{"compound": "HfZrSn2O8", "space_group": "Pm", "method": "PBE", "CBM effective mass [m_e]": 0.61}
{"compound": "Ga2NAs", "space_group": "Pmn21", "method": "PET-OMat-S (machine-learned potential)", "ΔE_f [eV atom⁻¹]": -0.21}
{"compound": "La4BiSb", "space_group": "Cmmm", "method": "AM05", "remark": "doubtful: it includes the strain energy of another functional's geometry", "total energy with respect to the I4mm-ordered phase [meV atom⁻¹]": -1.254}
{"compound": "hexagonal close-packed Ru", "system": "ε_biax = +1.5% in the (10-10) plane, all other strains zero", "method": "r2SCAN", "electronic density of states near the Fermi level (within about 0.2 eV) [states/eV per atom]": 0.827, "mean carrier speed at the Fermi energy [10⁵ m/s]": 6.422, "E_strain [meV atom⁻¹]": 14.84, "⟨σ_∥⟩ (tension positive) [GPa]": 11.52}
{"compound": "KGdIr2Se6", "space_group": "P4/mmm", "method": "PET-OMat-S (machine-learned potential)", "G_Hill [GPa]": 18.27, "polycrystalline Young's modulus (Hill) [GPa]": 50.91, "c11 [GPa]": 106.0, "c12 [GPa]": 56.77, "c13 [GPa]": 64.24, "c33 [GPa]": 140.9}
{"compound": "WSSe", "space_group": "P3m1", "system": "(0001)-plane biaxial strain: +1.6%", "method": "GFN1-xTB (tight binding)", "harmonic mean of the directional hole effective masses [m_e]": 0.713, "E_strain [meV atom⁻¹]": 6.133, "⟨σ_∥⟩ (tension positive) [GPa]": 3.356}
{"compound": "B2 LiHg", "experimental value": "volume 17.76 Å³/atom (diffraction)", "method": "PBE", "V/N [Å3/atom]": 18.5}
{"compound": "Fe3Co2Cu7", "space_group": "P-4m2", "system": "under 8 GPa", "method": "PBEsol", "magnetic moment [μB/atom]": 0.94}
{"compound": "Ga3AsSb2", "space_group": "Imm2", "method": "PBEsol", "remark": "doubtful", "ρ [g/cm^3]": 5.481}
{"compound": "RbInSiO4", "space_group": "P63", "method": "HSE06@PBE", "calculated minimum direct energy gap [eV]": 4.584}
{"compound": "SnTe2", "space_group": "Fd-3m", "method": "LDA", "a [Å]": 11.24, "ρ [g/cm^3]": 6.999, "mean nearest-neighbour (NN) spacing [Å]": 2.959, "shortest Te nearest-neighbour distance [Å]": 2.959, "largest Te–ligand distance in the first coordination shell [Å]": 2.959}
{"compound": "ordered Zn2Ge0.5Si0.5O4", "space_group": "I-4", "system": "shear strain of +3.6% between the [001] and [100] directions", "method": "PBEsol", "calculated minimum direct energy gap [eV]": 2.368}
{"compound": "ScTeCl", "system": "freestanding sheet, -2% uniaxial strain along the shortest lattice vector", "method": "LDA", "harmonic mean of the directional hole effective masses [m_e]": 1.514}
{"compound": "WP2", "space_group": "C2/m", "experimental value": "volume 14.60 Å³/atom (diffraction)", "method": "PBE", "V/N [Å3/atom]": 14.8}
{"compound": "Na2CuP", "space_group": "Cmcm", "system": "+2.4% uniaxial strain along [100], other dimensions held", "method": "PBEsol", "harmonic mean of the directional hole effective masses [m_e]": 0.576, "E_strain [meV atom⁻¹]": 2.384, "σ (uniaxial, tension positive) [GPa]": 1.692}
{"compound": "Pb2SnSe3", "space_group": "Pmmm", "experimental value": "Pb2SnSe3 (alloy, Fm-3m): band gap 0.1 eV (film, doped, 2 K, infrared Landau-level magneto-spectroscopy)", "method": "RPBE", "calculated VBM–CBM gap [eV]": 0.00}
{"compound": "Pb3HfZrTiO9", "space_group": "P3m1", "system": "+1% biaxial strain in the (0001) plane", "method": "PBEsol", "remark": "doubtful", "CBM effective mass [m_e]": 0.49}
{"compound": "ordered ZrSe0.5Te1.5", "space_group": "P3m1", "system": "(0001)-plane biaxial strain: +1%", "method": "rev-vdW-DF2", "E_strain [meV atom⁻¹]": 1.978, "⟨σ_∥⟩ (tension positive) [GPa]": 1.085}
{"compound": "Ba2SnZrO6", "space_group": "P4/mmm", "experimental value": "BaZr0.5Sn0.5O3 (alloy, Pm-3m): band gap 4.2 eV (UV-vis diffuse reflectance at room temperature)", "method": "r2SCAN", "calculated VBM–CBM gap [eV]": 2.99}
{"compound": "hübnerite (MnWO4)", "system": "ferromagnetic order", "experimental value": "MnWO4 (P2/c): volume 11.58 Å³/atom (diffraction)", "method": "PBEsol", "V/N [Å3/atom]": 11.2}
{"compound": "GeSSe", "space_group": "P3m1", "method": "r²SCAN+rVV10", "ΔE_f [eV atom⁻¹]": -0.25}
{"compound": "CO2", "space_group": "P42/mnm", "system": "under 4.5 GPa", "experimental value": "CO2 (alpha-CO2 (cubic), Pa-3): highest zone-centre phonon 2344 cm⁻¹ (film, 65 K, infrared transmission spectroscopy)", "method": "PBE", "remark": "without LO-TO splitting", "highest phonon wavenumber at q = 0 (without LO–TO splitting) [cm^-1]": 1139}
{"compound": "ordered Al0.5Ga0.5P0.5As0.5", "space_group": "I212121", "method": "PET-OMat-S (machine-learned potential)", "total energy with respect to the P-4m2-ordered phase [meV atom⁻¹]": 0.327}
{"compound": "ordered KSnAs0.5Sb0.5", "space_group": "P3m1", "system": "+2% [1-100] uniaxial strain", "method": "HSE06", "remark": "doubtful: the step to a band edge, which was taken from another method's bands, may not hold here", "calculated minimum direct energy gap [eV]": 0.545}
{"compound": "ZrSiC2", "space_group": "P63mc", "method": "r2SCAN", "CBM effective mass [m_e]": 0.50}
{"compound": "Al5B2P7", "space_group": "Imm2", "system": "ε_biax = +3% in the (001) plane, all other strains zero", "method": "PBE", "harmonic mean of the directional hole effective masses [m_e]": 0.297}
{"compound": "BiScO3", "space_group": "R3c", "method": "mBJ", "CBM effective mass [m_e]": 0.71}
{"compound": "YLuO3", "space_group": "P3m1", "system": "(0001)-plane biaxial strain: -2%", "method": "PBE", "V/N [Å3/atom]": 13.2}
{"compound": "Pt3In5Al", "space_group": "P3m1", "system": "under uniaxial strain of -1.5% in the [0001] direction, other dimensions fixed", "method": "PBEsol", "mean nearest-neighbour (NN) spacing [Å]": 2.678, "shortest Al nearest-neighbour distance [Å]": 2.604, "largest Al–ligand distance in the first coordination shell [Å]": 2.683}
{"compound": "BaGa2SnO6", "space_group": "R32", "method": "PET-OMat-S (machine-learned potential)", "remark": "without LO-TO splitting", "highest phonon wavenumber at q = 0 (without LO–TO splitting) [cm^-1]": 696}
{"compound": "ordered Hg0.5Zn0.5Se", "space_group": "P3m1", "system": "(0001)-plane biaxial strain: -1%", "method": "r2SCAN", "a [Å]": 4.128, "c [Å]": 34.90, "ρ [g/cm^3]": 6.834, "mean nearest-neighbour (NN) spacing [Å]": 2.524, "shortest Se nearest-neighbour distance [Å]": 2.437, "largest Se–ligand distance in the first coordination shell [Å]": 2.646}
{"compound": "Ag2In", "space_group": "Amm2", "method": "SCAN", "remark": "doubtful: it includes the strain energy of another functional's geometry", "ΔE_f [eV atom⁻¹]": -0.01}